1. MgCu2SiO4 in P-3m1, at 2 GPa: PBE volume 11 Å³ per atom
2. hexagonal MoP: r²SCAN+rVV10 theoretical bandgap energy 0.0 eV [lab value: band gap = 0 eV (a metal, no gap)]
3. LuGaAl₂O₆ in R3: mBJ theoretical bandgap energy 5.8 eV
4. Mn₂FeNi in P4/mmm: PBEsol (remark: doubtful) lattice parameter a 3.423 Å, unit-cell edge length c 3.498 Å, theoretical density 9.094 g cm⁻³, mean nearest-neighbor separation 2.420 Å, minimum distance from Mn to its nearest neighbors 2.420 Å, first-shell Mn bond distance (max.) 2.447 Å